## orthorhombic AgGeLaMgSi (#20)
SevenNet-0 (machine-learned potential) results
volume: 21.1 A^3/atom

## zinc-blende SiGe (F-43m)
GFN1-xTB (tight binding) results
remark: without LO-TO splitting
highest Γ-point phonon frequency: 332 1/cm
measured: Si0.5Ge0.5 (diamond-type random alloy, Fd-3m): highest zone-centre phonon 490 cm⁻¹ (film, 300 K, Raman scattering)

## orthorhombic Ga2Ru (#70), on the lattice of RuAl2
PBEsol results
remark: doubtful: the gap is so narrow that the bands may be crossed or inverted
computed minimum direct band gap: 0.860 eV

## orthorhombic BiSeZr (#71)
r2SCAN results
average DOS within approximately ±0.2 eV of the Fermi level: 0.231 states/eV per atom

## orthorhombic CGe3Si2Sn2 (#38), -4.5% uniaxial strain along [001]
PBEsol results
remark: without LO-TO splitting
highest Γ-point phonon frequency: 524 1/cm

## rhombohedral Hf2RhTi3 (#166)
SevenNet-l3i5 (machine-learned potential) results
compression modulus: 128 GPa

## hexagonal NbNi3 (#194)
WC results
average DOS within approximately ±0.2 eV of the Fermi level: 0.566 states/eV per atom

## Y2NiCu (Amm2)
LDA results
volume: 19.2 A^3/atom

## tetragonal GaNbO6Sr2 (#87)
MACE-MPA-0+D3(BJ) (machine-learned potential) results
heat of formation: -2.90 eV atom⁻¹

## orthorhombic CdHgSeTe (#25)
PBEsol results
volume: 31.3 A^3/atom

## Y2PtAu (P4/mmm)
PBEsol results
remark: doubtful
average DOS within approximately ±0.2 eV of the Fermi level: 0.724 states/eV per atom
average Fermi velocity: 5.216 10⁵ m/s

## Sr2BiSbO6 (R-3), at 2 GPa
PBEsol results
computed band gap: 2.29 eV

## monoclinic Ag4AuCu (#12)
r2SCAN results
volume: 16.4 A^3/atom

## triclinic Cs2Nb2SSe4Te (#1)
r2SCAN results
Hill shear modulus: 7.41 GPa
E_VRH: 19.07 GPa
Hill-averaged Poisson ratio: 0.286
longitudinal acoustic velocity (polycrystalline average): 2.372 km/s
S-wave velocity of the polycrystalline material: 1.298 km/s
Debye temperature (elastic): 131.7 K

## hexagonal CuLa3Se7Sn (#173), +2.4% biaxial strain in the (0001) plane
r2SCAN results
remark: without LO-TO splitting
highest Γ-point phonon frequency: 266 1/cm

## orthorhombic N5TaW4 (#38)
r2SCAN+SOC results
average DOS within approximately ±0.2 eV of the Fermi level: 0.465 states/eV per atom

## YSc2AlN4 (R3m)
TM results
remark: doubtful: the gap is so narrow that the bands may be inverted
orientationally averaged effective hole mass (harmonic average): 0.409 m₀

## orthorhombic K2O2Pd (#71)
r2SCAN results
εs: 8.7

## tetragonal Al2As3In2Sb (#115), -1.5% uniaxial strain along [001]
HSE06 results
unit-cell edge length a: 4.264 Å
unit cell dimension c: 11.81 Å
density: 4.871 g/cm³
mean distance to the closest neighbouring atom: 2.564 Å
shortest As nearest-neighbour distance: 2.496 Å
longest As–X distance (X = first-shell neighbor): 2.634 Å

## trigonal SiP (silicon phosphide) (#164), +1% biaxial strain in the (0001) plane
PET-OMat-S+D3(BJ) (machine-learned potential) results
lattice thermal conductivity at room temperature, averaged over x, y and z: 54.28 W/m-K
lattice thermal conductivity κ⊥ (normal to c) at room temperature: 78.62 W/m-K
lattice thermal conductivity parallel to c (300 K): 5.597 W/m-K
average κL at room temperature (isotopically pure): 55.63 W/m-K

## tetragonal Ge2NiRuSr (#119)
MACE-MPA-0 (machine-learned potential) results
elastic modulus C44: 46.28 GPa
Hill-averaged Poisson ratio: 0.259
longitudinal acoustic velocity (polycrystalline average): 4.176 km/s
S-wave velocity of the polycrystalline material: 2.383 km/s
Debye temperature (elastic): 295.3 K

## Sc4ZrCu (P4/mmm)
r2SCAN results
average DOS within approximately ±0.2 eV of the Fermi level: 1.171 states/eV per atom
ħω_p (directional average): 2.855 eV
intraband plasma frequency ωp (E ∥ ab): 3.208 eV
ωp ∥ c: 1.970 eV
direction-averaged resistivity scaling figure of merit (ρ0λ): 15.71 10⁻¹⁶ Ω m²
ab-plane ρ × λ: 13.64 10⁻¹⁶ Ω m²

## Mg2Cd2HgSe5 (Imm2)
PBEsol+D3 results
remark: without LO-TO splitting
highest Γ-point phonon frequency: 309 1/cm

## tetragonal CuIrW2 (#139)
vdW-DF-cx results
heat of formation: 0.14 eV atom⁻¹

## rhombohedral Hg7Se4Te3 (#160), on the lattice of Pb7Se4Te3
r2SCAN results
mean distance to the closest neighbouring atom: 2.655 Å
mean bond length between the Hg site and its 6 nearest neighbours: 3.325 Å

## rhombohedral AlAsCdTe (#160)
M08-HX results
computed minimum direct band gap: 3.605 eV

## trigonal Co2P2Ta (#164)
PET-OMat-S (machine-learned potential) results
compression modulus: 197 GPa

## tetragonal Pd2SbTi (#123)
r2SCAN results
heat of formation: -0.52 eV atom⁻¹

## monoclinic MoZr5 (#12)
HSE06 results
average DOS within approximately ±0.2 eV of the Fermi level: 0.909 states/eV per atom

## Pb4HgZnTe6 (P3m1)
PBEsol+D3 results
effective mass of electrons: 0.12 m₀

## cubic HfIn6 (#225)
PBEsol results
compression modulus: 61 GPa

## monoclinic AsBiPSbTi4 (#10)
MACE-MPA-0 (machine-learned potential) results
Hill shear modulus: 40.14 GPa
E_VRH: 105.0 GPa
Hill-averaged Poisson ratio: 0.308
longitudinal acoustic velocity (polycrystalline average): 4.601 km/s
S-wave velocity of the polycrystalline material: 2.422 km/s
Debye temperature (elastic): 301.9 K